At the r2SCAN meta-GGA level, Co1 Ir2 Mn1 (P6_3/mmc, no. 194) shows a volume of 13 Å³ per atom.

At the r2SCAN+rVV10 level, B1 Er1 H6 (P-3, no. 147) shows a volume of 8 Å³ per atom.

At the r2SCAN+rVV10 level, O7 Ta2 Ti1 (Cm, no. 8) shows a volume of 13 Å³ per atom.

At the r2SCAN meta-GGA level, In2 N4 Zn3 (P6_3/mmc, no. 194) shows a volume of 13 Å³ per atom.

According to r2SCAN meta-GGA, Ge1 Se3 Tl1 (P2_1/c, no. 14) has a volume of 31 Å³ per atom.

At the r2SCAN+rVV10 level, F16 Ti1 Y4 (P2_1, no. 4) shows a volume of 13 Å³ per atom.

According to r2SCAN+rVV10, Br1 H1 Mn3 Te2 (P222_1, no. 17) has a volume of 24 Å³ per atom.

At the r2SCAN+rVV10 level, Sc2InTe5 (C2/m) (no spin) shows a volume of 31 Å³ per atom.

At the r2SCAN meta-GGA level, Ni2AlZr2N5 (C2/m) shows a volume of 10 Å³ per atom.

According to r2SCAN+rVV10, As3 Mn7 (C2, no. 5) has a volume of 16 Å³ per atom.

According to r2SCAN+rVV10, In2 Mg1 S4 (P2/m, no. 10) has a volume of 21 Å³ per atom. Experimentally, In2 Mg1 S4 (Fd-3m) has a volume of 21.80 Å³/atom (diffraction).

At the HSE06 hybrid DFT level, Cs2 Fe1 Ni1 O4 (P222_1, no. 17) shows a volume of 18 Å³ per atom.